Calculated properties

Compound & Space group & Case & expt. & Method & Atomic volume [Å3/atom] \\
\hline
tetragonal YTaO$_{4}$ & P-4m2 & - & YTaO4 (P2/c): volume 12.22 Å³/atom (diffraction) & PBEsol & 11.2 \\
hexagonal NbMoN$_{2}$ & P6$_{3}$/mmc & uniaxial [0001] strain of +0.8% & - & PBE & 10.5 \\
RuPt5GeSi5 & Pm & - & - & PBE & 14.8 \\
trigonal TiO$_{2}$ & P3$_{1}$21 & uniaxial [0001] strain of -0.5% & unstrained TiO2 (P42/mnm): volume 10.40 Å³/atom (diffraction) & Buckingham (force field) & 21.4 \\
trigonal BeZnO$_{2}$ & P3m1 & -0.75% biaxial strain parallel to (0001) & - & PBE & 9.5 \\
Lu2Si2O7 & C2/m & +2% biaxial strain in the (010) plane & unstrained Lu2Si2O7 (C2/m): volume 12.51 Å³/atom (293 K, diffraction) & PBEsol & 12.8 \\
hcp Ir & - & -2% biaxial strain parallel to (0001) & unstrained Ir (Fm-3m): volume 14.15 Å³/atom (diffraction) & r2SCAN & 14.0 \\
Sn2Si3Ge5 & R3m & - & - & PBE & 25.1 \\
monoclinic PbSi$_{2}$Ge$_{3}$ & Cm & - & - & PBE & 25.3 \\
orthorhombic ordered Ge$_{0.5}$Si$_{0.5}$O$_{2}$ & Cmmm & uniaxial [001] strain of -2% & - & rigid-ion Morse (force field) & 8.8 \\
AuCu5Sn6 & C2/m & +1.5% uniaxial strain along [100] & - & PBE & 20.2 \\
trigonal Cu$_{2}$InGaO$_{4}$ & P-3m1 & uniaxial [1-100] strain of -1.2% & - & PBEsol & 12.2 \\
3C-SiC & F-43m & +3% uniaxial strain along [110] & unstrained SiC (F-43m): volume 10.35 Å³/atom (diffraction) & PET-MAD-S 1.6 (machine-learned potential) & 10.6 \\
VSi2 & I4/mmm & - & VSi2 (P6422): volume 12.82 Å³/atom (diffraction) & TPSS & 12.5 \\
TiTa & Cmmm & - & - & MACE-MPA-0 (machine-learned potential) & 17.5 \\
DyFeAl & Amm2 & - & - & PBE & 18.0 \\
PbSb2O6-type CaSb$_{2}$O$_{6}$ & - & uniaxial [1-100] strain of +0.75% & unstrained CaSb2O6 (P-31m): volume 13.27 Å³/atom (294 K, diffraction) & SevenNet-0 (machine-learned potential) & 13.9 \\
PtNiCu2Al4 & Pmmm & - & - & PBEsol & 13.0 \\
Pb3HfTi2O9 & Cmmm & at 2 GPa & - & PBEsol & 12.6 \\
Nb2WVO8 & Cmm2 & - & - & PBEsol & 11.1 \\
Co2PdNiGe4 & Pm & - & - & vdW-DF-cx & 13.9 \\
orthorhombic BaSrCuO$_{3}$ & Imm2 & - & - & PBE & 16.4 \\
wurtzite BP & P63mc & - & BP (F-43m): volume 11.77 Å³/atom (diffraction) & PET-OMat-S (machine-learned potential) & 11.8 \\
calcite-type VBO$_{3}$ & R-3c & - & volume 8.64 Å³/atom (diffraction) & MACE-MPA-0 (machine-learned potential) & 9.4 \\